DFT results

When CoNi3 (R-3m, No. 166) (ε_biax = +1.6% in the (0001) plane) is calculated with HISS (remark: doubtful: it relaxed to a cell whose proportions differ from the given one's by over 8%), the volume is 12.7 Å³ per atom.

When wurtzite zinc oxide (P63mc, No. 186) (ε_biax = -0.75% in the (10-10) plane) is calculated with PBEsol (remark: without LO-TO splitting), the highest zone-center phonon is 533 cm⁻¹. As measured, unstrained ZnO (P63mc) has a highest zone-centre phonon of 551.7 cm⁻¹ (single crystal, 10 K, inelastic neutron scattering).

When Ti3RuPd4 (P4/mmm, No. 123) is calculated with PBEsol, the density of states within about 0.2 eV of the Fermi level is 0.560 states/eV per atom.

When VAu (P4/nmm, No. 129) (16 GPa) is calculated with r2SCAN+SOC, the magnetic moment is 0.40 μB per atom.

We ran HSE06+D3(BJ) on C2Cl4S2 (P21/c, No. 14) and found that its theoretical smallest direct gap is 4.311 eV.

When CaAg2SiS4 (I222) is calculated with r2SCAN, the volume is 21.2 Å³ per atom.

When RuPdZn2 (Fm-3m, No. 225) is calculated with PBEsol+SOC, the density of states within about 0.2 eV of the Fermi level is 0.745 states/eV per atom and the mean Fermi velocity is 4.253 10⁵ m/s.

We ran r2SCAN on CsLuTe2 (R-3m, No. 166) and found that its theoretical smallest direct gap is 2.303 eV.

We ran PBEsol+DMFT on CoAsS (cobalt sulfarsenide) (P213, No. 198) and found that its largest lasting moment of a d shell in the paramagnet is 0.053 μB and its largest instantaneous moment of a d shell is 1.327 μB.

When BeLi2SnS4 (I-4) is calculated with PBEsol, the hole mass (harmonic mean over directions) is 0.639 m_e, the shear modulus (Hill average) is 21.77 GPa, the Young's modulus (Hill average) is 56.46 GPa, the elastic constant C11 is 66.33 GPa and the elastic constant C12 is 29.66 GPa.

When Zn2SnSe4 (P-42m, No. 111) is calculated with r2SCAN, the hole mass (harmonic mean over directions) is 0.330 m_e.

We ran optB88-vdW on NbAu4 (I4/m, No. 87) and found that its density of states within about 0.4 eV of the Fermi level is 0.766 states/eV per atom.